Calculated properties

Calculations on Pd3C (P6322) with PBEsol yield a near-Fermi-level density of states (DOS, window half-width ≈ 0.2 eV) of 0.419 states/eV per atom.
With r2SCAN, we obtain for NiCo3Fe3Mn (Pmm2) (lattice fixed to that of MnFe3Pt3Ni) a near-Fermi-level density of states (DOS, window half-width ≈ 0.2 eV) of 0.868 states/eV per atom, a near-E_F spin polarization of -65.55 % and a highest spin magnetic moment among all atomic sites of 3.795 Bohr magnetons.
With PBEsol+SOC, we obtain for AlCo2RuC (P4/mmm) a near-Fermi-level density of states (DOS, window half-width ≈ 0.2 eV) of 0.540 states/eV per atom, a highest spin magnetic moment among all atomic sites of 0.445 Bohr magnetons and a largest absolute orbital contribution to an atom's magnetic moment of 0.005 Bohr magnetons.
Calculations on Fe2B (I4/mcm) (+2.4% biaxial strain parallel to (001)) with WC yield a near-Fermi-level density of states (DOS, window half-width ≈ 0.2 eV) of 0.857 states/eV per atom, a near-E_F spin polarization of -7.20 % and a highest spin magnetic moment among all atomic sites of 1.780 Bohr magnetons. In the lab, unstrained Fe2B (tetragonal CuAl2-type, I4/mcm) shows an ordered moment of 1.9 μB (for Fe).
Calculations on Ta5Al (Cmmm) with LDA yield a near-Fermi-level density of states (DOS, window half-width ≈ 0.2 eV) of 0.956 states/eV per atom.
With WC, we obtain for VSi2 (I4/mmm) a near-Fermi-level density of states (DOS, window half-width ≈ 0.2 eV) of 0.401 states/eV per atom and a mean Fermi velocity ⟨v_F⟩ of 5.061 10⁵ m/s.
Calculations on BiPd6Ti (P4/mmm) with HSE06 yield a near-Fermi-level density of states (DOS, window half-width ≈ 0.2 eV) of 0.332 states/eV per atom.
Calculations on RuCr3Nb2 (R-3m) with r2SCAN+SOC yield a near-Fermi-level density of states (DOS, window half-width ≈ 0.2 eV) of 1.382 states/eV per atom.
With SCAN+rVV10, we obtain for Ag3Au (Pmm2) (remark: doubtful) a near-Fermi-level density of states (DOS, window half-width ≈ 0.2 eV) of 0.297 states/eV per atom and a mean Fermi velocity ⟨v_F⟩ of 10.93 10⁵ m/s.
Calculations on Sn2Cd3Se2Te3 (C2/m) (-0.75% biaxial strain parallel to (001)) with WC yield a near-Fermi-level density of states (DOS, window half-width ≈ 0.2 eV) of 0.129 states/eV per atom.
Calculations on SnAuCuAg (Pmmm) with r2SCAN yield a near-Fermi-level density of states (DOS, window half-width ≈ 0.2 eV) of 0.287 states/eV per atom.
Calculations on In4PSb3 (R3m) (-0.75% uniaxial strain along [0001]) with PBEsol yield a near-Fermi-level density of states (DOS, window half-width ≈ 0.2 eV) of 0.053 states/eV per atom, a strain-induced change in total energy of 0.432 meV/atom and an applied uniaxial stress (σ > 0 for tension) of -0.565 GPa.
With MVS, we obtain for La2Pd3CuGa4 (P-4m2) (-2.4% uniaxial strain along [100]) a near-Fermi-level density of states (DOS, window half-width ≈ 0.2 eV) of 0.606 states/eV per atom.
With PBEsol, we obtain for D019 SnNi3 (uniaxial strain ∥ [0001]: -1%) (remark: doubtful: the average over energy may be far from the value at the Fermi level itself, and can even change the other way) a near-Fermi-level density of states (DOS, window half-width ≈ 0.2 eV) of 0.588 states/eV per atom.
Calculations on Lu3PBi2 (P-3m1) (on the lattice of Y3PBi2) with MS0 yield a near-Fermi-level density of states (DOS, window half-width ≈ 0.2 eV) of 0.195 states/eV per atom.
Calculations on Zr2CuSb3 (P-4m2) (+2% biaxial strain parallel to (001)) with r2SCAN+rVV10 yield a near-Fermi-level density of states (DOS, window half-width ≈ 0.2 eV) of 0.467 states/eV per atom, a strain-induced change in total energy of 8.805 meV/atom and a mean in-plane stress σ_∥ (positive = tensile) of 3.295 GPa.
Calculations on RuI3 (P-31m) with BEEF-vdW yield a near-Fermi-level density of states (DOS, window half-width ≈ 0.2 eV) of 0.999 states/eV per atom, a near-E_F spin polarization of -70.55 % and a highest spin magnetic moment among all atomic sites of 0.661 Bohr magnetons.
With PBEsol, we obtain for NiLaCd2 (Cmcm) a near-Fermi-level density of states (DOS, window half-width ≈ 0.2 eV) of 0.485 states/eV per atom.
Calculations on Ir4VGe3 (I4/mmm) with PBEsol yield a near-Fermi-level density of states (DOS, window half-width ≈ 0.2 eV) of 0.534 states/eV per atom, a near-E_F spin polarization of 30.64 %, a highest spin magnetic moment among all atomic sites of 1.270 Bohr magnetons, an E_MAE (easy axis > 0) of 0.063 meV/atom, a magnetocrystalline anisotropy energy density (positive for an easy axis) of 0.719 MJ/m³ and a M_orb for the most magnetic atomic species of 0.028 Bohr magnetons.
With PBEsol, we obtain for BiCu3 (P63/mmc) a near-Fermi-level density of states (DOS, window half-width ≈ 0.2 eV) of 0.305 states/eV per atom.
Calculations on NiFe (P42/mmc) (started as P42/mmc) with PBEsol yield a near-Fermi-level density of states (DOS, window half-width ≈ 0.2 eV) of 0.746 states/eV per atom, a near-E_F spin polarization of -43.26 % and a highest spin magnetic moment among all atomic sites of 2.638 Bohr magnetons. In experiments on Fe0.5Ni0.5 (alloy, Fm-3m), the ordered moment is 2.6 μB (for Fe, neutron diffraction and magnetometry).
Calculations on Ni3CoFe (Imm2) with HSE03 yield a near-Fermi-level density of states (DOS, window half-width ≈ 0.2 eV) of 0.383 states/eV per atom, a near-E_F spin polarization of -43.69 % and a highest spin magnetic moment among all atomic sites of 3.255 Bohr magnetons.
Calculations on UFeGa5 (P4/mmm) with r2SCAN (remark: doubtful: the run may have ended in a false, metastable or unconverged electronic or spin state) yield a near-Fermi-level density of states (DOS, window half-width ≈ 0.2 eV) of 0.790 states/eV per atom, a near-E_F spin polarization of -35.87 % and a highest spin magnetic moment among all atomic sites of 1.123 Bohr magnetons.
Calculations on Ir6CrV (P4/mmm) with LDA yield a near-Fermi-level density of states (DOS, window half-width ≈ 0.2 eV) of 0.728 states/eV per atom, a near-E_F spin polarization of 36.91 %, an arithmetic mean of the Voigt and Reuss shear moduli of 247.8 GPa, a Young's modulus (Voigt–Reuss–Hill average) of 608.1 GPa, an elastic stiffness constant C11 of 735.5 GPa and an elastic stiffness constant C12 of 133.3 GPa.